First-principles data

formula & space group & system & functional & remark & result & experiment \\
\hline
CsCaMnO$_{3}$ & No. 64 & - & PBE+U & - & volume 17.3 A^3/atom & - \\
Cd$_{2}$PI & No. 160 & +1.5% biaxial strain in the (0001) plane & DFT (PBEsol) & - & E$_{strained}$ − E$_{unstrained}$ 3.870 meV per atom; mean in-plane stress (negative in compression) 1.385 GPa & - \\
YLuO$_{3}$ & No. 164 & +0.5% biaxial strain in the (0001) plane & DFT (PBEsol) & - & lattice strain perpendicular to the (0001) planes -0.559 % & - \\
Y$_{2}$AsPO$_{8}$ & No. 122 & - & r2SCAN+rVV10 & - & calculated E$_{gap}$ 4.87 eV & - \\
HfSiC2 & R3m & +1.5% uniaxial strain along [1-100], other dimensions held & DFT (PBE) & - & calculated E$_{gap}$ 1.21 eV & - \\
MgInS$_{2}$I & No. 10 & - & DFT (PBEsol) & - & average nearest-neighbor distance at the 3-coordinate S site 2.505 Å & - \\
hexagonal boron nitride & - & -3% uniaxial strain along [1-100], other dimensions held & GW (G0W0@PBE) & - & calculated minimum direct band gap 5.284 eV & BN (hexagonal (layered), P63/mmc): smallest direct gap 6.42 eV (film, 300 K, photocurrent excitation spectroscopy) \\
GeSiCSn & Pmm2 & - & DFT (PBEsol) & - & density of electronic states g(E) within roughly 0.2 eV on either side of the Fermi level 0.267 states/eV per atom; mean Fermi velocity ⟨v$_{F}$⟩ 8.361 10⁵ m/s & - \\
VAg$_{3}$ & No. 221 & - & DFT (r2SCAN) & doubtful: it includes the strain energy of another functional's geometry & formation energy 0.25 eV atom⁻¹ & - \\
PdAu7 & Cmmm & -2% uniaxial strain along [100] & PET-OMAD-S (machine-learned potential) & - & volume 16.5 A^3/atom & - \\
Pt5AgCu3Al3 & P2/m & -1% biaxial strain in the (100) plane & DFT (PBEsol) & - & density of electronic states g(E) within roughly 0.4 eV on either side of the Fermi level 0.217 states/eV per atom; E$_{strained}$ − E$_{unstrained}$ 2.886 meV per atom; mean in-plane stress (negative in compression) -3.370 GPa & - \\
platinum & - & - & DFT (PBE) & - & density of electronic states g(E) within roughly 0.2 eV on either side of the Fermi level 1.907 states/eV per atom; mean Fermi velocity ⟨v$_{F}$⟩ 4.055 10⁵ m/s; VRH shear modulus G 48.22 GPa; E$_{Hill}$ 135.7 GPa; elastic stiffness constant C$_{11}$ 282.8 GPa; elastic stiffness constant C$_{12}$ 222.0 GPa & shear modulus 63.12 GPa (298 K, quasi-isotropic), Young's modulus 167 GPa (thin rod), C11 346.7 GPa (single crystal, 300 K), C12 251 GPa (cubic, single crystal, 298 K) \\